First-principles data

crystal & symmetry & case & measured & functional & remark & result \\
\hline
Ti4VCN4 & Immm & -0.8% biaxial strain in the (001) plane & - & r²SCAN & - & cell volume per atom 9.3 A^3/atom \\
monoclinic PtCo₃Ge₂Si₂ & Pm, monoclinic & uniaxially strained by +2% along [001], zero transverse strain & - & r²SCAN & - & average nearest-neighbor distance ⟨d_NN⟩ 2.335 Å; smallest first-neighbour distance of cobalt 2.249 Å; first-shell Co bond distance (max.) 2.987 Å \\
Sr2ZrRuO6 & P4/mmm & -1.5% uniaxial strain along [001] & - & GGA-PBEsol & doubtful & highest spin magnetic moment among all atomic sites 0.188 μB; E_strain 2.753 meV atom⁻¹ \\
V2O3 & R-3m & - & V2O3 (rhombohedral, R-3c): density = 4.843 g/cm³ (298 K) & GGA-PBEsol & - & cell length a 6.019 Å; lattice constant c 8.663 Å; density 2.747 g/cm^3; average nearest-neighbor distance ⟨d_NN⟩ 1.761 Å \\
cubic perovskite YAlO₃ & - & - & YAlO3 (perovskite, Pnma): formation enthalpy = -1813.4 kJ/mol, or -3.7589 eV/atom (298 K) & GGA-PBE & - & E_form -3.20 eV/atom \\
monoclinic HfSSe & C2/m, monoclinic & [010]–[001] shear strain: +2.25% & - & r²SCAN+rVV10 & without LO-TO splitting & highest optical phonon frequency at Γ 315 cm-1 \\
ScN & Fm-3m & on the lattice of TiN & ScN (Fm-3m): highest zone-centre phonon = 340.7 cm⁻¹ (film, spectroscopic ellipsometry) & GGA-PBEsol & doubtful; without LO-TO splitting & highest optical phonon frequency at Γ 478 cm-1 \\
rhombohedral ZnHgSeTe & R3m, rhombohedral & - & - & HSE06 & - & calculated bandgap 0.27 eV \\
chalcopyrite AgAlTe₂ & - & +1.6% equibiaxial strain in (001) & - & GGA-PBE & doubtful & average ε_∞ 8.828; direction-averaged n(0) 2.971 \\
TiWRh3Co3 & P-4m2 & - & - & SevenNet-0 (machine-learned potential) & - & lowest optical phonon frequency at Γ (imaginary shown as negative) 80.92 cm-1 \\
ScIn3N4 & P-43m & - & - & PBE+D2 & doubtful: it includes the strain energy of another functional's geometry & E_form -0.39 eV/atom \\
AlB2-type ZrB2 & P6/mmm & - & - & PBE+SOC & - & DOS within ~0.2 eV of E_F 0.100 states/eV per atom \\